Simulation summary

Task: estimate the r²SCAN+rVV10 result for 1T-PtTe<sub>2</sub>.
Answer: plasma frequency along the a axis 4.14 eV, plasma frequency ω<sub>p</sub> along b 4.14 eV, ω<sub>p</sub>,c 3.94 eV and highest Drude plasma frequency along any direction 4.14 eV

Task: estimate the an optimally tuned hybrid (PBE-based) result for TlZnGaO4 (R3m).
Answer: tuned fraction of short-range exact exchange 24.7 % and spread of the WF selected for tuning 0.99 Å²

Q: What does r²SCAN+rVV10 give for SnB<sub>4</sub>S<sub>7</sub> (Pmn2<sub>1</sub>, #31)?
A: The compression modulus is 63 GPa.

Q: What does r2SCAN meta-GGA give for CaZn<sub>2</sub>N<sub>2</sub> (P-3m1, #164)?
A: The theoretical min. direct gap is 1.13 eV.
Measurements on it find a band gap of 1.9 eV (crystalline CaZn2N2, powder, 300 K, optical absorption).

Task: estimate the Boltzmann equation in r²SCAN result for Ti<sub>2</sub>SnO<sub>6</sub> (P-31m, #162).
Answer: Wigner coherence term as a fraction of the total lattice thermal conductivity at 300 K (r2SCAN, Boltzmann transport) 7.94 %, ratio of largest to smallest principal lattice thermal conductivity at 300 K from the phonon Boltzmann equation at the r²SCAN level 1.03, minimum over directions of the lattice thermal conductivity κ<sub>l</sub> at 300 K from r2SCAN Boltzmann transport 7.65 W/(m K), mean ratio of phonon line width to phonon frequency at 300 K (DFT-BTE, r2SCAN) 5.20 %, BTE-calculated mean phonon thermal conductivity κ<sub>ph</sub> at 300 K using the r²SCAN functional 7.81 W/(m K) and isotropically averaged lattice contribution to the thermal conductivity for a crystallite size of 20 nm at 300 K (DFT, r2SCAN) 3.14 W/(m K)

Q: What does r2SCAN meta-GGA give for LiMg6 (R-3)?
A: The electron–phonon coupling constant times mean square phonon energy (r2SCAN, including any spin–orbit correction) is 146 meV² and the r2SCAN logarithmically averaged phonon energy ħω_log, with the spin-orbit coupling correction if any is 15.1 meV.

Q: What does r2SCAN meta-GGA give for Hf4PdCu (Cmmm)?
A: The intermediate-to-maximum principal plasma frequency ratio is 0.97, the planar-surface α<sub>s</sub> is 42 %, the visible light transmittance of a film 10 nm thick is 19 %, the −ε<sub>1</sub>/ε<sub>2</sub> at 633 nm is 0.00, the reflectance R at λ = 633 nm is 57 % and the difference in %R between polarizations (λ = 633 nm) is 3 points.

Task: estimate the r²SCAN+rVV10 result for Pr<sub>2</sub>BiN (P4/nmm, #129).
Answer: compression modulus 67 GPa

Q: What does r2SCAN meta-GGA give for CuPdSbS<sub>3</sub> (P2<sub>1</sub>2<sub>1</sub>2<sub>1</sub>, #19)?
A: The Debye-averaged speed of sound is 2.34 km s⁻¹, the max. P-wave velocity V<sub>P</sub> over all directions is 4.33 km s⁻¹, the slowest speed of sound in any crystal direction is 1.69 km s⁻¹, the polycrystalline acoustic impedance is 21.5 MRayl and the minimum lattice thermal conductivity at 300 K (Cahill model) is 0.59 W/(m K).

Q: What does r²SCAN+rVV10 give for Na<sub>2</sub>SbAs<sub>4</sub>P (I-4, #82)?
A: The theoretical min. direct gap is 1.06 eV.

Q: What does PBEsol, on the structure from r²SCAN+U, of the electrons alone, at long wavelengths give for rhombohedral BiFeO3 (R3c)?
A: The PBEsol refractive index is 3.548 and the birefringence Δn calculated with PBEsol is 0.294.
When BiFeO3 (R3c) is measured, the size of the birefringence is 0.34 (at 550 nm, optically negative, 297 K, retardation measured on an oblique cut). When BiFeO3 (rhombohedral perovskite, R3c) is measured, the refractive index is 2.6 (at 445 nm, 298 K, approximate peak value, sol-gel film on Si, trace Bi2Fe4O9, spectroscopic ellipsometry).

Q: What does HSE06 hybrid DFT give for zinc-blende InP (F-43m)?
A: The formation energy from the elements is -0.34 eV atom⁻¹.
When it is measured, the formation enthalpy is -75 kJ/mol (298 K, thermochemical tables).

Task: estimate the linear response in PBEsol result for PtGe<sub>2</sub> (Pnnm, #58).
Answer: λ<sub>ep</sub> 0.41

Task: estimate the r2SCAN meta-GGA result for fct CoPt.
Answer: energy width of the hyperbolic regime 0.00 eV, CIELAB chroma 1, CIELAB L* 84, redness (a*) -1, b* 0.0 and smallest principal plasma frequency ħω_p 6.36 eV

Task: estimate the r2SCAN meta-GGA result for benitoite-type BaSnSi3O9.
Answer: lattice thermal conductivity along the most conductive direction at 300 K (r2SCAN) 4.48 W/(m K)

Q: What does r²SCAN+rVV10 give for the NdSb<sub>3</sub>Te<sub>6</sub> (100) surface (P2<sub>1</sub>/m, #11)?
A: The surface energy is 0.29 J/m^2.

Q: What does r²SCAN+rVV10 give for wurtzite-derived Mg2SbN3 (Cmc21)?
A: The compression modulus is 127 GPa.

Task: estimate the evGW0 from r²SCAN result for ZrNF (P2<sub>1</sub>/c, #14).
Answer: smallest direct gap from eigenvalue self-consistent GW0 4.17 eV

Q: What does HSE06 hybrid DFT give for Rb2Zn5As4 (Cmcm)?
A: The theoretical min. direct gap is 1.43 eV.

Q: What does r2SCAN meta-GGA give for Aurivillius-phase PbBi<sub>2</sub>Nb<sub>2</sub>O<sub>9</sub> (Cmc2<sub>1</sub>, #36) (gap: HSE06, wavelength: 248, thickness: 500)?
A: The theoretical Kane energy at the minimum direct band gap is 0.07 eV.

Q: What does phonons alone in r²SCAN, at 300 K give for HgSb<sub>2</sub> (P-3m1, #164)?
A: The r2SCAN electron mean free path at 300 K is 5.9 nm.

Q: What does r2SCAN meta-GGA give for Cd2GeSiAs4 (I-4)?
A: The volumetric mass density is 5.28 g/cm^3, the signed distance to the hull of all other phases (positive above) is 0 meV atom⁻¹ and the E<sub>coh</sub> is 2.95 eV atom⁻¹.

Task: estimate the Boltzmann equation in the hybrid HSE06 result for KPt<sub>2</sub>Se<sub>3</sub> (R-3m, #166).
Answer: relative coherence contribution to the lattice thermal conductivity at 300 K (BTE, HSE06) 4.33 %, anisotropy factor κ<sub>lat</sub>(max)/κ<sub>lat</sub>(min) at T = 300 K from the BTE with the HSE06 hybrid functional 8.27, lattice thermal conductivity along the least conductive direction at 300 K (BTE, HSE06) 0.45 W/(m K), mean frequency-normalised phonon linewidth at 300 K from HSE06 Boltzmann transport 1.35 % and HSE06 lattice thermal conductivity κ<sub>lat</sub> at 300 K, averaged over x, y and z 2.61 W/(m K)

Task: estimate the r²SCAN+DMFT at 600 K with a fixed double counting result for Mn<sub>3</sub>Sn<sub>2</sub> (Pnma, #62).
Answer: T<sub>vis</sub> of a 10 nm metal film from DMFT 22 %, paramagnetic gap from the DMFT optics calculation 0.0 eV, ratio of DMFT to DFT optical spectral weight up to 0.5 eV 72 %, optical absorption coefficient α at λ = 5000 nm (DMFT) 19.7 per μm, DMFT-calculated reflectivity R at λ = 5000 nm 78 % and flat-surface solar absorptivity calculated by DMFT 44.6 %